DFT results

Compound; Symmetry; Method; Volume [Å³ per atom]; observed
Tl2VCS; P-6m2; MACE-MPA-0 (machine-learned potential); 20; -
tetragonal ordered ZnTe₀.₅S₀.₅; P4̄m2, #115; rSCAN; 24; -
monoclinic Ta₃Ge₅Si; C2, #5; PET-OMat-S (machine-learned potential); 16; -
orthorhombic Ni₂PtPd₃Si₃; Amm2, #38; DFT (PBE); 14; -
orthorhombic BST50; Amm2, #38; vdW-DF-cx; 12; -
monoclinic cadmium hafnate; Cm, #8; DFT (PBEsol); 12; -
rhombohedral InGaAl₂O₆; R3, #146; SevenNet-0 (machine-learned potential); 10; -
monoclinic ordered Ga₀.₇₅In₀.₂₅P; Cm, #8; DFT (PBE); 22; -
orthorhombic SnPb₂SiGe₄; Amm2, #38; PET-MAD-S 1.6 (machine-learned potential); 28; -
monoclinic LuInO₃; C2/m, #12; DFT (PBE); 14; -
cubic ordered Al₀.₂₅Ga₀.₇₅N; P4̄3m, #215; DFT (PBE); 11; -
Al7GaTe4Se4; R3m; PBE+D3(BJ); 27; -
tetragonal strontium disilicide; I4₁/amd, #141; MACE-MPA-0 (machine-learned potential); 23; volume = 22.63 Å³/atom (diffraction)
tetragonal Al₃As₂Sb; I4̄m2, #119; DFT (PBEsol); 25; -
rhombohedral bismuth; R3̄m, #166; DFT-LDA; 34; volume = 35.39 Å³/atom (diffraction)
tetragonal bismuth oxytelluride; I4/mmm, #139; MACE-MPA-0 (machine-learned potential); 21; -
GaBAsSb; R3m; DFT (PBEsol); 20; -
monoclinic NbSnS₂Se₂; P2/m, #10; PBE+D3(BJ); 23; -
monoclinic RuCoPdNiSi₈; Cm, #8; r2SCAN meta-GGA; 14; -
monoclinic PdHg₂Al; Pm, #6; MACE-MPA-0 (machine-learned potential); 21; -
α-NaFeO2-type potassium bismuth sulfide; -; r2SCAN meta-GGA; 27; volume = 27.18 Å³/atom (293 K, diffraction)
K4BrCl3; Pm-3m; PET-MAD-S 1.6 (machine-learned potential); 32; -
hexagonal ScIn₃C₃; P6̄m2, #187; r2SCAN meta-GGA; 18; -
ReO3-type tungsten trioxide; -; DFT-LDA; 14; WO3 (P21/c): volume = 13.22 Å³/atom (diffraction)
tetradymite Bi₂Te₂S; -; DFT-LDA; 30; volume = 32.48 Å³/atom (diffraction)
hexagonal Al₂GaB₃N₃P₃; P6̄2m, #189; PBEsol+D3(BJ); 14; -
monoclinic SnSi₃CGe₃; Cm, #8; PET-OMat-S (machine-learned potential); 20; -
hexagonal LiCu₂Cd; P6₃/mmc, #194; PET-MAD-S 1.6 (machine-learned potential); 15; -
Ti2CN; P-3m1; MACE-MPA-0 (machine-learned potential); 10; -
tetragonal ordered KBr₀.₅I₀.₅; P4/mmm, #123; PET-OMAD-S+D3(BJ) (machine-learned potential); 32; -
rhombohedral ordered In₀.₈Ga₀.₂Sb; R3m, #160; DFT (PBE); 35; -
monoclinic ordered PtGe₀.₅Si₀.₅; P2₁/m, #11; DFT (PBE); 16; -